{"formula": "sphalerite ZnSe", "lab value": "thermal conductivity 19 W/(m K) (sphalerite)", "xc": "PBEsol", "Tr(κ_L)/3 at room temperature [W m-1 K-1]": 20.04, "mean phonon thermal conductivity κ_ph at room temperature, excluding phonon-isotope scattering [W m-1 K-1]": 21.10}
{"formula": "orthorhombic calcium tin oxide (Ca2SnO4)", "sg": "Pbam, #55", "xc": "PET-OMat-S (machine-learned potential)", "Tr(κ_L)/3 at room temperature [W m-1 K-1]": 8.185, "mean phonon thermal conductivity κ_ph at room temperature, excluding phonon-isotope scattering [W m-1 K-1]": 8.296}
{"formula": "trigonal CaMg2AsP", "sg": "P3m1, #156", "case": "1 + 1 superlattice", "xc": "PET-MAD-S 1.6 (machine-learned potential)", "Tr(κ_L)/3 at room temperature [W m-1 K-1]": 5.919, "κ_L (⊥ c, 300 K) [W m-1 K-1]": 6.612, "c-axis phonon thermal conductivity κ_ph at room temperature [W m-1 K-1]": 4.534, "mean phonon thermal conductivity κ_ph at room temperature, excluding phonon-isotope scattering [W m-1 K-1]": 6.010}
{"formula": "trigonal PbAs2O6", "sg": "P-31m, #162", "xc": "PET-OMat-S (machine-learned potential)", "Tr(κ_L)/3 at room temperature [W m-1 K-1]": 6.234, "κ_L (⊥ c, 300 K) [W m-1 K-1]": 8.051, "c-axis phonon thermal conductivity κ_ph at room temperature [W m-1 K-1]": 2.600, "mean phonon thermal conductivity κ_ph at room temperature, excluding phonon-isotope scattering [W m-1 K-1]": 6.246}
{"formula": "tetragonal Al4CN2O", "sg": "I-42m, #121", "case": "at 6 GPa", "xc": "PET-OMAD-S (machine-learned potential)", "Tr(κ_L)/3 at room temperature [W m-1 K-1]": 110.2, "κ_L (⊥ c, 300 K) [W m-1 K-1]": 111.8, "c-axis phonon thermal conductivity κ_ph at room temperature [W m-1 K-1]": 106.9, "mean phonon thermal conductivity κ_ph at room temperature, excluding phonon-isotope scattering [W m-1 K-1]": 110.4}
{"formula": "CuHg2GaTe4", "sg": "I-4", "xc": "PBEsol", "remark": "doubtful", "Tr(κ_L)/3 at room temperature [W m-1 K-1]": 2.006, "c-axis phonon thermal conductivity κ_ph at room temperature [W m-1 K-1]": 1.947, "mean phonon thermal conductivity κ_ph at room temperature, excluding phonon-isotope scattering [W m-1 K-1]": 2.014}
{"formula": "tetragonal Al2CO", "sg": "I-42d, #122", "case": "-1% uniaxial strain along [100]", "xc": "PET-OMAD-S (machine-learned potential)", "Tr(κ_L)/3 at room temperature [W m-1 K-1]": 41.63, "κ_L (⊥ c, 300 K) [W m-1 K-1]": 39.98, "c-axis phonon thermal conductivity κ_ph at room temperature [W m-1 K-1]": 44.94, "mean phonon thermal conductivity κ_ph at room temperature, excluding phonon-isotope scattering [W m-1 K-1]": 41.70}
{"formula": "tetragonal ordered MgSe0.5S0.5", "sg": "P-4m2, #115", "case": "4 + 4 superlattice", "xc": "PBEsol", "Tr(κ_L)/3 at room temperature [W m-1 K-1]": 9.847, "κ_L (⊥ c, 300 K) [W m-1 K-1]": 11.65, "c-axis phonon thermal conductivity κ_ph at room temperature [W m-1 K-1]": 6.241, "mean phonon thermal conductivity κ_ph at room temperature, excluding phonon-isotope scattering [W m-1 K-1]": 10.30}
{"formula": "LiSrP", "sg": "P4/nmm", "xc": "r2SCAN", "Tr(κ_L)/3 at room temperature [W m-1 K-1]": 3.736, "κ_L (⊥ c, 300 K) [W m-1 K-1]": 4.098, "c-axis phonon thermal conductivity κ_ph at room temperature [W m-1 K-1]": 3.010, "mean phonon thermal conductivity κ_ph at room temperature, excluding phonon-isotope scattering [W m-1 K-1]": 3.780}
{"formula": "trigonal ordered Hf0.5Zr0.5S2", "sg": "P-3m1, #164", "case": "2 + 2 superlattice", "xc": "PET-OMat-S+D3(BJ) (machine-learned potential)", "Tr(κ_L)/3 at room temperature [W m-1 K-1]": 8.400, "κ_L (⊥ c, 300 K) [W m-1 K-1]": 11.94, "c-axis phonon thermal conductivity κ_ph at room temperature [W m-1 K-1]": 1.326, "mean phonon thermal conductivity κ_ph at room temperature, excluding phonon-isotope scattering [W m-1 K-1]": 8.523}
{"formula": "trigonal barium magnesium antimonide (BaMg2Sb2)", "sg": "P-3m1, #164", "xc": "PBEsol", "Tr(κ_L)/3 at room temperature [W m-1 K-1]": 6.662, "κ_L (⊥ c, 300 K) [W m-1 K-1]": 6.792, "c-axis phonon thermal conductivity κ_ph at room temperature [W m-1 K-1]": 6.402, "mean phonon thermal conductivity κ_ph at room temperature, excluding phonon-isotope scattering [W m-1 K-1]": 6.789}
{"formula": "tetragonal ordered Ga0.2Al0.8P", "sg": "I-4, #82", "case": "-0.8% biaxial strain in the (001) plane", "xc": "PET-OMAD-S+D3(BJ) (machine-learned potential)", "Tr(κ_L)/3 at room temperature [W m-1 K-1]": 34.16, "κ_L (⊥ c, 300 K) [W m-1 K-1]": 34.67, "c-axis phonon thermal conductivity κ_ph at room temperature [W m-1 K-1]": 33.14, "mean phonon thermal conductivity κ_ph at room temperature, excluding phonon-isotope scattering [W m-1 K-1]": 34.70}
{"formula": "zinc-blende CdS", "sg": "F-43m", "lab value": "CdS (hexagonal, P63mc): thermal conductivity 15.9 W/(m K) (single crystal, 298 K)", "xc": "PBEsol", "Tr(κ_L)/3 at room temperature [W m-1 K-1]": 15.98, "mean phonon thermal conductivity κ_ph at room temperature, excluding phonon-isotope scattering [W m-1 K-1]": 16.89}
{"formula": "rhombohedral ordered GaP0.5Sb0.5", "sg": "R3m, #160", "xc": "PET-OMAD-S (machine-learned potential)", "Tr(κ_L)/3 at room temperature [W m-1 K-1]": 18.20, "κ_L (⊥ c, 300 K) [W m-1 K-1]": 18.63, "c-axis phonon thermal conductivity κ_ph at room temperature [W m-1 K-1]": 17.32, "mean phonon thermal conductivity κ_ph at room temperature, excluding phonon-isotope scattering [W m-1 K-1]": 18.59}
{"formula": "wurtzite AlP", "sg": "P63mc", "case": "at 3 GPa", "lab value": "AlP (cubic, F-43m) at ambient pressure: thermal conductivity 92 W/(m K); AlP (zincblende, F-43m) at ambient pressure: thermal conductivity 0.9 W/(cm K), thermal conductivity 90 W/(m K) (298 K)", "xc": "PET-MAD-S 1.6 (machine-learned potential)", "Tr(κ_L)/3 at room temperature [W m-1 K-1]": 124.0, "κ_L (⊥ c, 300 K) [W m-1 K-1]": 125.6, "c-axis phonon thermal conductivity κ_ph at room temperature [W m-1 K-1]": 120.8, "mean phonon thermal conductivity κ_ph at room temperature, excluding phonon-isotope scattering [W m-1 K-1]": 124.0}
{"formula": "tetragonal ordered BeS0.5Se0.5", "sg": "P-4m2, #115", "xc": "PET-OMAD-S+D3(BJ) (machine-learned potential)", "Tr(κ_L)/3 at room temperature [W m-1 K-1]": 105.7, "κ_L (⊥ c, 300 K) [W m-1 K-1]": 119.8, "c-axis phonon thermal conductivity κ_ph at room temperature [W m-1 K-1]": 77.42, "mean phonon thermal conductivity κ_ph at room temperature, excluding phonon-isotope scattering [W m-1 K-1]": 146.5}
{"formula": "rock-salt NaCl", "sg": "Fm-3m", "lab value": "thermal conductivity 7.1 W/(m K) (298 K)", "xc": "r2SCAN", "Tr(κ_L)/3 at room temperature [W m-1 K-1]": 7.172, "mean phonon thermal conductivity κ_ph at room temperature, excluding phonon-isotope scattering [W m-1 K-1]": 7.339}
{"formula": "marcasite-type FeSe2", "case": "+3% biaxial strain in the (010) plane", "lab value": "unstrained FeSe2 (Pnnm): thermal conductivity 7.96 W/(m K) (polycrystal, 99.7% dense, 300 K, less the electrons' part, laser flash)", "xc": "PET-OMAD-S (machine-learned potential)", "Tr(κ_L)/3 at room temperature [W m-1 K-1]": 18.07, "mean phonon thermal conductivity κ_ph at room temperature, excluding phonon-isotope scattering [W m-1 K-1]": 20.70}
{"formula": "NiAs-type MgTe", "sg": "P63/mmc, #194", "xc": "PET-MAD-S 1.6+D3(BJ) (machine-learned potential)", "Tr(κ_L)/3 at room temperature [W m-1 K-1]": 4.057, "κ_L (⊥ c, 300 K) [W m-1 K-1]": 3.594, "c-axis phonon thermal conductivity κ_ph at room temperature [W m-1 K-1]": 4.985, "mean phonon thermal conductivity κ_ph at room temperature, excluding phonon-isotope scattering [W m-1 K-1]": 4.142}
{"formula": "rhombohedral HfGe3Si2N8", "sg": "R3m, #160", "xc": "PBEsol", "remark": "doubtful", "Tr(κ_L)/3 at room temperature [W m-1 K-1]": 10.78, "c-axis phonon thermal conductivity κ_ph at room temperature [W m-1 K-1]": 9.893, "mean phonon thermal conductivity κ_ph at room temperature, excluding phonon-isotope scattering [W m-1 K-1]": 10.95}
{"formula": "skutterudite IrSb3", "case": "-1.6% biaxial strain in the (111) plane", "lab value": "unstrained IrSb3 (skutterudite, Im-3): thermal conductivity 9 W/(m K) (300 K), thermal conductivity 16 W/(m K) (approximate value)", "xc": "PET-MAD-S 1.6 (machine-learned potential)", "Tr(κ_L)/3 at room temperature [W m-1 K-1]": 14.27, "κ_L (⊥ c, 300 K) [W m-1 K-1]": 14.24, "c-axis phonon thermal conductivity κ_ph at room temperature [W m-1 K-1]": 14.32, "mean phonon thermal conductivity κ_ph at room temperature, excluding phonon-isotope scattering [W m-1 K-1]": 14.38}
{"formula": "rhombohedral ordered Sn0.4Si0.6", "sg": "R-3m, #166", "xc": "PET-OMAD-S (machine-learned potential)", "Tr(κ_L)/3 at room temperature [W m-1 K-1]": 20.29, "κ_L (⊥ c, 300 K) [W m-1 K-1]": 23.90, "c-axis phonon thermal conductivity κ_ph at room temperature [W m-1 K-1]": 13.07, "mean phonon thermal conductivity κ_ph at room temperature, excluding phonon-isotope scattering [W m-1 K-1]": 21.99}
{"formula": "tetragonal ordered GaAs0.4Sb0.6", "sg": "I-4m2, #119", "xc": "PET-OMAD-S (machine-learned potential)", "Tr(κ_L)/3 at room temperature [W m-1 K-1]": 14.65, "κ_L (⊥ c, 300 K) [W m-1 K-1]": 16.48, "mean phonon thermal conductivity κ_ph at room temperature, excluding phonon-isotope scattering [W m-1 K-1]": 14.86}
{"formula": "LaSF", "sg": "Pnma", "xc": "PET-OMat-S+D3(BJ) (machine-learned potential)", "Tr(κ_L)/3 at room temperature [W m-1 K-1]": 4.981, "mean phonon thermal conductivity κ_ph at room temperature, excluding phonon-isotope scattering [W m-1 K-1]": 4.984}
{"formula": "tetragonal rubidium sodium cadmium selenide (RbNaCdSe2)", "sg": "I-4m2, #119", "xc": "r2SCAN", "Tr(κ_L)/3 at room temperature [W m-1 K-1]": 0.801, "κ_L (⊥ c, 300 K) [W m-1 K-1]": 1.000, "c-axis phonon thermal conductivity κ_ph at room temperature [W m-1 K-1]": 0.403, "mean phonon thermal conductivity κ_ph at room temperature, excluding phonon-isotope scattering [W m-1 K-1]": 0.805}
{"formula": "InGaPSb", "sg": "P3m1", "xc": "PET-MAD-S 1.6 (machine-learned potential)", "Tr(κ_L)/3 at room temperature [W m-1 K-1]": 8.438, "κ_L (⊥ c, 300 K) [W m-1 K-1]": 8.231, "c-axis phonon thermal conductivity κ_ph at room temperature [W m-1 K-1]": 8.851, "mean phonon thermal conductivity κ_ph at room temperature, excluding phonon-isotope scattering [W m-1 K-1]": 8.494}
{"formula": "tetragonal BaMoO4", "xc": "r2SCAN", "Tr(κ_L)/3 at room temperature [W m-1 K-1]": 2.599, "κ_L (⊥ c, 300 K) [W m-1 K-1]": 2.770, "c-axis phonon thermal conductivity κ_ph at room temperature [W m-1 K-1]": 2.256, "mean phonon thermal conductivity κ_ph at room temperature, excluding phonon-isotope scattering [W m-1 K-1]": 2.618}
{"formula": "Cu3Sc2AlO6", "sg": "C2/m", "xc": "r2SCAN", "Tr(κ_L)/3 at room temperature [W m-1 K-1]": 18.09, "mean phonon thermal conductivity κ_ph at room temperature, excluding phonon-isotope scattering [W m-1 K-1]": 18.27}
{"formula": "β-Ga2O3", "lab value": "thermal conductivity 21 W/(m K) (β)", "xc": "r2SCAN", "Tr(κ_L)/3 at room temperature [W m-1 K-1]": 18.57, "mean phonon thermal conductivity κ_ph at room temperature, excluding phonon-isotope scattering [W m-1 K-1]": 18.77}
{"formula": "AlN", "sg": "F-43m", "case": "+3% biaxial strain in the (001) plane", "lab value": "unstrained AlN (2H, P63mc): thermal conductivity 2.85 W/(cm K); unstrained AlN (P63mc): thermal conductivity 180 W/(m K) (ceramic, sintered); unstrained AlN (hexagonal, P63mc): thermal conductivity 285 W/(m K)", "xc": "PET-OMat-S (machine-learned potential)", "Tr(κ_L)/3 at room temperature [W m-1 K-1]": 207.1, "κ_L (⊥ c, 300 K) [W m-1 K-1]": 211.7, "c-axis phonon thermal conductivity κ_ph at room temperature [W m-1 K-1]": 197.9, "mean phonon thermal conductivity κ_ph at room temperature, excluding phonon-isotope scattering [W m-1 K-1]": 207.3}
{"formula": "anhydrite (CaSO4)", "sg": "Cmcm", "lab value": "thermal conductivity 4.76 W/(m K) (anhydrite, polycrystal, 298 K, average over crystal orientations)", "xc": "PET-OMat-S (machine-learned potential)", "Tr(κ_L)/3 at room temperature [W m-1 K-1]": 4.537, "mean phonon thermal conductivity κ_ph at room temperature, excluding phonon-isotope scattering [W m-1 K-1]": 4.572}
{"formula": "GaAl4P4Sb", "sg": "R3m", "xc": "r2SCAN", "remark": "doubtful: two programs disagree under PBEsol", "Tr(κ_L)/3 at room temperature [W m-1 K-1]": 30.66, "κ_L (⊥ c, 300 K) [W m-1 K-1]": 38.98, "c-axis phonon thermal conductivity κ_ph at room temperature [W m-1 K-1]": 14.01, "mean phonon thermal conductivity κ_ph at room temperature, excluding phonon-isotope scattering [W m-1 K-1]": 31.24}